Computed values

Q: What does DFT-PBEsol give for TaGaSeCl4 in C2?
A: The mean electronic relative permittivity is 5.443 and the long-wavelength refractive index (mean over directions) is 2.333.

Task: estimate the HSE06+BSE result for tetragonal BeS in P4<sub>2</sub>/mnm (+4.5% (001) biaxial strain, out-of-plane dimension fixed).
Answer: refractive index at 589 nm with excitons 2.390

Task: estimate the PET-OMAD-S (machine-learned potential) result for Sr2Mg2SiGe in P4mm.
Answer: shear modulus (Hill average) 32.07 GPa, Young's modulus (Hill average) 76.40 GPa, elastic constant C11 91.27 GPa, elastic constant C12 10.78 GPa, elastic constant C13 23.96 GPa and elastic constant C33 71.35 GPa

Task: estimate the DFT-PBEsol result for trigonal Be<sub>3</sub>Cd<sub>3</sub>S<sub>5</sub>Se in P3m1.
Answer: elastic Debye temperature 304.9 K

Q: What does DFT-PBEsol give for hexagonal FeGe in P6/mmm (remark: without LO-TO splitting)?
A: The highest zone-center phonon frequency is 347 cm-1.
When FeGe (cubic B20, P213) is measured, the highest zone-centre phonon is 290 cm⁻¹ (single crystal, far-infrared reflectivity).

Q: What does r²SCAN+D3(BJ) give for orthorhombic BaMg<sub>2</sub>O<sub>3</sub> in Immm (at 8 GPa)?
A: The theoretical smallest direct gap is 4.133 eV.

Q: What does DFT-PBEsol give for monoclinic ordered Mg<sub>0.5</sub>Cd<sub>0.25</sub>Zn<sub>0.25</sub>Te in Cm ([010] axis strained uniaxially by -1.5%)?
A: The static dielectric constant is 9.5.

Q: What does MS-PBEl give for monoclinic SnHfSi<sub>2</sub>O<sub>7</sub> in C2?
A: The mean electron effective mass is 1.20 m_e.

Task: estimate the rSCAN result for hexagonal AgAl<sub>2</sub>B<sub>6</sub> in P6/mmm.
Answer: density of states within about 0.2 eV of the Fermi level 0.171 states/eV per atom

Task: estimate the MACE-MPA-0+D3(BJ) (machine-learned potential) result for CdAlSbSe in R3m (-1% biaxial strain in the (0001) plane).
Answer: energy relative to the unstrained cell 1.563 meV/atom and mean in-plane stress, positive in tension -0.894 GPa

Task: estimate the DFT-HSE06 result for B1 InN.
Answer: volume 12.5 Å³/atom
In experiments on InN (P63mc), the volume is 15.39 Å³/atom (diffraction).

Q: What does PET-MAD-S 1.6 (machine-learned potential) give for Hf2CN in Pmmn?
A: The formation energy is -1.60 eV/atom.

Q: What does rVV10 give for Sn2Se3 in P-3m1?
A: The formation energy is -0.37 eV/atom.

Task: estimate the PBEsol+SOC result for AlB2-type MnB<sub>2</sub> in P6/mmm (+1.12% [0001]/[11-20] shear strain).
Answer: net magnetic moment 0.00 μB/atom
Measurements on unstrained MnB2 (AlB2 type, P6/mmm) find a saturation moment per atom of 0.0833 μB (bulk magnetic measurements).

Q: What does DFT (LDA) give for Tl2FBr in R-3m?
A: The hole mass (harmonic mean over directions) is 0.379 m_e.

Task: estimate the DFT-PBEsol result for monoclinic MgZn<sub>5</sub>S<sub>2</sub>Se<sub>4</sub> in Cm (-1.5% axial strain along [001] at fixed cross-section).
Answer: static dielectric constant 9.1